Calculated properties

Na2HCl in R-3m (+2% (0001) biaxial strain) was studied in PET-MAD-S 1.6 (machine-learned potential), where its strain energy equals 2.354 meV atom⁻¹ and its mean in-plane stress σ∥ (positive = tensile) equals 0.987 GPa.

BaCa in Pm-3m was studied in DFT (PBE), where its density of states within about 0.2 eV of the Fermi energy equals 1.710 states/eV per atom and its average Fermi velocity equals 2.377 10⁵ m/s.

Ta2PbS6 in C2/m was studied in PBE+D3(BJ), where its density equals 7.078 g/cm³, its mean distance to the closest neighbouring atom equals 2.520 angstrom, its lattice constant a equals 11.02 angstrom, its b-axis lattice constant equals 3.226 angstrom, its c lattice constant equals 10.29 angstrom and its lattice angle β of the conventional cell equals 102.4 °.

Within r2SCAN meta-GGA, δ′-NbN in P6_3/mmc is found to have a density of 8.332 g/cm³, a mean distance to the closest neighbouring atom of 2.210 angstrom, a lattice constant a of 2.969 angstrom, a c lattice constant of 5.581 angstrom and an average nearest-neighbor distance at the 6-coordinate Nb site of 2.210 angstrom. Measurements on it find a = 2.967, c = 5.538 Å (B8_1). Measurements on NbN (fcc, Fm-3m) find a density of 8.41 g/cm³ (from lattice parameter).

Within vdW-DF-C09, BrF3 in Cmc2_1 (remark: doubtful: it relaxed to a cell whose proportions differ from the given one's by over 8%) is found to have a volume per atom of 14.8 Å3/atom. As measured, it has a volume of 16.07 Å³/atom (diffraction).

Within DFT (PBE), Sn3GeO8 in Pmmm (+0.75% shear strain between [001] and [010]) is found to have a mean distance to the closest neighbouring atom of 2.023 angstrom, a shortest Sn–neighbor distance in the first coordination shell of 2.046 angstrom and a maximum first-shell bond length around tin of 2.151 angstrom.

Within rev-vdW-DF2, V2WMoTe8 in Pmm2 (-0.75% (010) biaxial strain) is found to have a volume per atom of 24.6 Å3/atom.

Within revTPSS, Al7P3As2Sb2 in R3m is found to have a me* of 0.33 m_0.

Within DFT-LDA, fluorite-type SiO2 in Fm-3m is found to have a ΔEf of -2.13 eV atom⁻¹. Experimentally, SiO2 (tridymite) has a formation enthalpy of -217.1 kcal/mol, or -3.138 eV/atom.

Within DFT (PBE), Cd2Hg2SeTe3 in Cm (applied [100]–[010] shear of +3.38%) is found to have a strain energy of 1.343 meV atom⁻¹ and a tangential stress of 0.369 GPa.

Within DFT (PBEsol), BaAl2 in P4/nmm is found to have a ΔEf of -0.26 eV atom⁻¹.

AlGa3P4 in Cm was studied in DFT (PBE) (remark: doubtful: it includes the strain energy of another functional's geometry), where its ΔEf equals -0.43 eV atom⁻¹.

Within HSE03, a two-dimensional structure of GaTe is found to have an electron affinity χ of 3.70 eV.

Within MACE-MPA-0 (machine-learned potential), KCu2NbSe4 in Ama2 (-1.6% (001) biaxial strain) is found to have a volume per atom of 26.8 Å3/atom. Experimentally, unstrained KCu2NbSe4 (Ama2) has a volume of 25.42 Å³/atom (diffraction).

Within DFT (PBEsol), KVOSe in Pmm2 is found to have a magnetization M of 0.50 μB/atom.

Within MACE-MPA-0 (machine-learned potential), Ga5Al3P4As4 in R3m is found to have a frequency of the lowest Γ-point optical mode (negative values denote imaginary frequencies) of 34.07 1/cm.